Calculated properties

compound, experiment, method, coherence fraction κC/(κP + κC) at 300 K from r2SCAN BTE calculations [%], "κph anisotropy ratio (max/min, 300 K, r2SCAN-BTE)", "lattice thermal conductivity along the least conductive direction at 300 K (BTE, r2SCAN) [W/m-K]", "average frequency-normalised phonon linewidth at 300 K (Boltzmann transport, r2SCAN) [%]", average lattice thermal conductivity at 300 K (r2SCAN) [W/m-K]
half-Heusler niobium iron antimonide, "thermal conductivity = 17 W/(m K) (polycrystal, 295 K)", Boltzmann equation in r²SCAN, 0.44, 1.00, 30.50, 0.48, 30.5